First-principles data

Within r²SCAN, ordered PbS$_{0.25}$Se$_{0.75}$ (P2$_{1}$/m, no. 11) (remark: doubtful) is found to have an average electron effective mass of 0.16 m_e. NiFeSe$_{4}$ (C2/m, no. 12) was studied in rVV10, where its cell volume per atom equals 19 Å³/atom. Within r²SCAN, Cl substituting for Br (site 2 of 2) in Rb2TaF2Br4 (C2/m) (1 in 16) is found to have a density of states within about 0.4 eV of the Fermi energy of 0.293 states/eV per atom. The (110) surface of Y2V2O7 (C2/m) (5.3 Å film) was studied in r²SCAN, where its mean nearest-neighbour distance equals 1.855 Å, its film thickness t from the outermost nuclear positions equals 4.343 Å and its min. internuclear distance equals 1.765 Å. 1T-SiTe$_{2}$ was studied in rVV10 (remark: doubtful), where its density of states within about 0.4 eV of the Fermi energy equals 0.511 states/eV per atom. Zn$_{6}$Au$_{3}$Ca$_{2}$ (P$\bar{6}$2m, no. 189) was studied in PBEsol, where its formation energy equals -0.4 eV atom⁻¹. The (001) surface of Mo$_{2}$Nb (I4/mmm, no. 139) (14.3 Å thin film) was studied in r2SCAN+SOC, where its density of states within about 0.2 eV of the Fermi energy equals 1.095 states/eV per atom. Within r²SCAN, rock-salt HgTe (Fm-3m) is found to have a cell volume per atom of 28 Å³/atom. Experimentally, HgTe (F-43m) has a volume of 33.50 Å³/atom (diffraction). Within r2SCAN+D4, the (010) surface of Cs$_{2}$TeO$_{2}$F$_{4}$ (C2/m, no. 12) (6.3 Å thin film) (remark: doubtful: it includes the strain energy of another functional's geometry) is found to have a surface energy per unit area of 0.3 J m-2. The (110) surface of AgMo$_{5}$ (C2/m, no. 12) (7.7 Å thin film) was studied in PET-MAD-S 1.6 (machine-learned potential), where its surface energy per unit area equals 2.8 J m-2. Neutral O$_{i}$ in CdCaI$_{4}$ (C2/m, no. 12) (36-atom host supercell) was studied in r2SCANh, where its calculated maximum bandgap in the neighbourhood of the Fermi energy equals 3.058 eV and its calculated gap between the highest occupied and lowest unoccupied levels equals 3.058 eV. Within r²SCAN, ordered Ga$_{0.75}$Al$_{0.25}$As$_{0.5}$Sb$_{0.5}$ (C2, no. 5) is found to have an a of 8.357 Å, a length of lattice vector b of 11.82 Å and a c lattice constant of 4.181 Å.